MACE-MPA-0 (machine-learned potential) predicts that hexagonal NbAl2 in P6_422 has an average volume per atom of 17.0 Å³ per atom. AM05 gives rutile TiO2 in P4_2/mnm an average volume per atom of 10.4 Å³ per atom. In the lab, it shows a volume of 10.39 Å³/atom (300 K, diffraction).